crystal  symmetry  case  functional  result  experiment
CaMoN2  P6_3/mmc  non-spin-polarized  DFT (r2SCAN)  volumetric mass density 6.07 g/cc; E_coh 5.41 eV atom⁻¹  -
diyttrium trisulfide  R-3m  -  r²SCAN+rVV10  volumetric mass density 3.59 g/cc; formation energy with respect to competing phases 113 meV per atom; E_coh 5.90 eV atom⁻¹  Y2S3 (P21/m): cohesive energy 5.91 eV per atom (heats of formation); Y2S3 (δ, P21/m): density 3.87 g/cm³
Zr3TiO8  I-42m  -  DFT (r2SCAN)  low-frequency dielectric constant 38.4  -
(001) Nb3Ni2 surface  I4/mmm  -  RPA, on RPBE's structures  RPA adsorption energy of H -0.50 eV; adsorption energy of CO in the random phase approximation -1.07 eV; RPA adsorption energy of H relative to that of CO 0.57 eV  -
ZnBeTe2  Pna2_1  -  r²SCAN+rVV10  equilibrium morphology flatness 1.01; fractional area of the dominant set of symmetry-equivalent faces on the Wulff polyhedron 22 %; average surface energy of the equilibrium crystal shape 0.538 J m-2; energy of formation of a 5 nm nanocrystal -0.376 eV atom⁻¹  -
Zn8Se7S  F-43m  Au(Zn) center  r²SCAN, against HSE06's band edges  acceptor charge transition level referenced to the VBM 1.01 eV; deepest defect energy level (above the VBM or below the CBM, whichever is closer) 1.01 eV  -
Hf3Ta2Al3  P6_3/mcm  non-spin-polarized  DFT (r2SCAN)  average volume per atom 18.8 Å^3/atom  -
scheelite-type potassium metaperiodate  -  -  DFT (r2SCAN)  average volume per atom 17.2 Å^3/atom  volume 17.49 Å³/atom (diffraction)